Calculated properties

PBE+D3(BJ) run on α-bismuth fluoride, started as Fm-3m finished: volume = 11.7 Å³/atom [lab value: volume = 12.10 Å³/atom (295 K, diffraction)]
DFT (PBE) run on Hf9W4Co [P6_3/mmc, #194] finished: volume = 19.8 Å³/atom
optB86b-vdW run on titanium monosilicide [Cmmm, #65] finished: volume = 14.4 Å³/atom
rigid-ion Morse (force field) run on MgCoO2 [R-3m, #166], at 8 GPa finished: volume = 9.1 Å³/atom
PET-OMat-S+D3(BJ) (machine-learned potential) run on SZO [Imma, #74], -1.6% biaxial strain in the (001) plane finished: volume = 13.6 Å³/atom [lab value: unstrained SrZrO3 (Pnma): volume = 13.79 Å³/atom (diffraction)]
MACE-MPA-0+D3(BJ) (machine-learned potential) run on InScAl2Se6 [Cm, #8] finished: volume = 23.7 Å³/atom
vdW-DF-C09 run on Mg6CdZnO8 [P2/m, #10], +1.5% biaxial strain in the (010) plane finished: volume = 10.3 Å³/atom
LAK run on Na2TaNbO6 [Pmm2, #25], at 9 GPa finished: volume = 12.2 Å³/atom
DFT-LDA run on SnC [R-3m] finished: volume = 15.9 Å³/atom
PET-MAD-S 1.6+D3(BJ) (machine-learned potential) run on B6O [R-3m], -0.8% uniaxial strain along [1-100] finished: volume = 7.2 Å³/atom [lab value: unstrained B6O (R-3m): volume = 7.34 Å³/atom (diffraction)]
DFT-LDA run on PbSnO2 [Cmc2_1, #36], at 1.5 GPa finished: volume = 16.4 Å³/atom
DFT (PBEsol) run on Ge3C [P3m1, #156] finished: volume = 17.1 Å³/atom
DFT (PBEsol) run on Si [C2/m], at 10 GPa finished: volume = 14.0 Å³/atom [lab value: Si (Fd-3m) at ambient pressure: volume = 20.02 Å³/atom (diffraction)]
PBEsol+U run on calcium sulphate [F-43m, #216] finished: volume = 25.2 Å³/atom [lab value: CaSO4 (Cmcm): volume = 12.63 Å³/atom (diffraction)]
DFT (PBE) run on CuAu-ordered Ga2PAs [P-4m2, #115] finished: volume = 22.4 Å³/atom
DFT (PBE) run on LiInF4 [R-3m, #166] finished: volume = 12.2 Å³/atom [lab value: LiInF4 (Pbcn): volume = 11.54 Å³/atom (diffraction)]
PET-OMat-S (machine-learned potential) run on Fe3MnPtNi [P4mm], -2.25% biaxial strain in the (001) plane finished: volume = 11.4 Å³/atom
r2SCAN+D3(BJ) run on Sb2SeTe2 [R3m, #160] finished: volume = 30.6 Å³/atom [lab value: Sb2SeTe2 (R-3m): volume = 30.32 Å³/atom (302 K, diffraction)]
DFT (PBE) run on Cs2CuInI6 [Fm-3m, #225], at 4 GPa finished: volume = 35.5 Å³/atom
r2SCAN+D3(BJ)-ATM run on Sn3Ge3As8 [R-3m, #166] finished: volume = 24.2 Å³/atom
DFT (PBEsol) run on GaAl2N3 [Cmc2_1, #36] finished: volume = 10.8 Å³/atom
CHGNet 0.3.0 (machine-learned potential) run on Ge3SiO8 [P2, #3], +4.5% uniaxial strain along [100] finished: volume = 9.3 Å³/atom
PET-OMat-S+D3(BJ) (machine-learned potential) run on MoSeTe [R3m, #160], +1.2% biaxial strain in the (0001) plane finished: volume = 22.0 Å³/atom
MACE-MPA-0 (machine-learned potential) run on SiGe [P-6m2, #187] finished: volume = 21.9 Å³/atom